Computed values

DFT-PBE predicts that a (010) film of NbWSi4 (about 12 Å thick ({001} on the underlying tetragonal axes), with Al for the outermost Si) has a calculated band gap of 0.00 eV. DFT (LDA) gives a Sc dopant on a Ta site (Sc_Ta) in tetragonal tantalum vanadium carbide Ta2VC3 (I4/mmm) (Sc doping level: 10%) a mean density of states in a window of roughly ±0.4 eV centred on EF of 0.398 states/eV per atom. DFT (LDA) predicts that a Mn dopant on a Ti site (Mn_Ti) in tetragonal ordered Hf0.5Ti0.5C (P4/mmm) (Mn doping level: 25%) has a spin polarization near the Fermi level of 0.63 %, a total spin moment per cell of 2.507 Bohr magnetons and a largest single-site spin moment (m_max) of 2.212 Bohr magnetons. DFT-PBE predicts that a neutral Te-on-Se antisite (site 2 of 2) in Cd3SSeTe (P3m1) (36-atom cell) has an average outward relaxation of the first-neighbor shell around the defect of 0.131 Å and a maximum change in position of a host atom of 0.149 Å. DFT-PBEsol gives MnP-type cobalt arsenide a volume per atom of 12.9 Å³/atom. Experimentally, CoAs (Pnma) has a volume of 13.52 Å³/atom (diffraction). DFT-PBEsol predicts that a Sb dopant on a Ge site (Sb_Ge) in rhombohedral zinc germanium nitride (ZnGeN2) (R3m) (1/7 substitution) (remark: doubtful: the moment doesn't fit the electron count, so bands are partly filled on this k-mesh) has a total spin moment per cell of 0.778 Bohr magnetons and a largest single-site spin moment (m_max) of 0.120 Bohr magnetons. DFT-PBE predicts that the (11-20) surface of Cd2Be2S3Te (P3m1) (3.9 Å film) has an average nearest-neighbor distance of 2.230 Å, a distance between the top and bottom atomic planes of the slab of 3.466 Å and a minimum atomic pair distance r_min of 2.014 Å. DFT (LDA) predicts that orthorhombic yttrium aluminum germanide YAlGe (Cmcm) has a mean density of states in a window of roughly ±0.2 eV centred on EF of 0.278 states/eV per atom. PET-OMAD-S (machine-learned potential) gives the neutral C vacancy (V_C) (next to 3 Si and 1 Ta) in hexagonal TaSiC2 (P6_3mc) (pure-element reservoirs, 32-atom supercell) a defect formation enthalpy ΔHf of 1.65 eV. LAK predicts that a neutral Ti vacancy in HfTi3N4 (Pm-3m) (32-atom cell, from the pure elements) (remark: doubtful: it includes the strain energy of another functional's geometry) has a defect formation enthalpy ΔHf of 2.02 eV. DFT (LDA) gives a sheet of TiSeTe (P3m1) (3 layers) a mean density of states in a window of roughly ±0.2 eV centred on EF of 0.434 states/eV per atom. DFT-PBE predicts that tetragonal platinum dibismuthide (PtBi2) (I4/mmm) has a lattice parameter a of 3.445 Å, a c lattice constant of 13.00 Å, a crystal density of 13.19 g/cc, an average nearest-neighbor distance of 2.997 Å and a minimum atomic pair distance r_min of 2.997 Å. In the lab, PtBi2 (pyrite, Pa-3) shows a density of 13.526 g/cm³ (298 K). DFT-PBEsol gives the (11-20) surface of ZrSiC2 (R3m) (8.2 Å film) an ionisation energy of 3.72 eV. DFT-HSE06 predicts that the (100) surface of In2GaAs3 (I-4m2) (6.3 Å film) has a calculated min. direct gap of 1.450 eV. DFT-r2SCAN gives a Se dopant on a P site (Se_P) in tetragonal barium zinc phosphide BaZn2P2 (I4/mmm) (1/10 substitution) a mean density of states in a window of roughly ±0.4 eV centred on EF of 0.138 states/eV per atom. PBE+D4 gives the monoclinic InAl2PAs2(010) surface (Cm) (8.1 Å thick film) an ionisation energy of 5.26 eV. DFT-PBE gives the rhombohedral SiTiN2(11-20) surface (R-3m) (8.3 Å thick film) a mean density of states in a window of roughly ±0.2 eV centred on EF of 0.392 states/eV per atom. PET-OMat-S (machine-learned potential) predicts that Ta substituting for Hf in HfZr3 (P63/mmc) (1 in 6) has an energy of substitution of 0.65 eV. DFT-HSE06 predicts that the rhombohedral cadmium indium aluminum oxide CdInAlO4(11-20) surface (R3m) (5.0 Å thick film) has a calculated min. direct gap of 2.264 eV. MACE-MPA-0 (machine-learned potential) predicts that orthorhombic barium germanate (BaGeO3) (P2_12_12_1) has an enthalpy of formation of -2.44 eV/atom. DFT-PBEsol predicts that a Ru dopant on a vanadium site (Ru_V) in rutile vanadium dioxide (P4_2/mnm) (1/8 substitution) has a mean density of states in a window of roughly ±0.4 eV centred on EF of 0.516 states/eV per atom, a spin polarization near the Fermi level of 55.86 %, a total spin moment per cell of 4.589 Bohr magnetons and a largest single-site spin moment (m_max) of 0.847 Bohr magnetons. DFT (LDA) gives the tetragonal ordered In0.75Ga0.25Te(100) surface (I-42m) (4.1 Å thick film) an average nearest-neighbor distance of 2.840 Å, a distance between the top and bottom atomic planes of the slab of 2.902 Å and a minimum atomic pair distance r_min of 2.638 Å. DFT-r2SCAN predicts that a neutral Si vacancy in SiGe2N4 (I-42d) (28-atom cell, from the pure elements) has a defect formation enthalpy ΔHf of 10.50 eV. DFT (LDA) predicts that the (11-20) face of trigonal zinc silicon nitride (ZnSiN2) (P3m1) (7.6 Å thick film) has an electron affinity χ of 4.12 eV.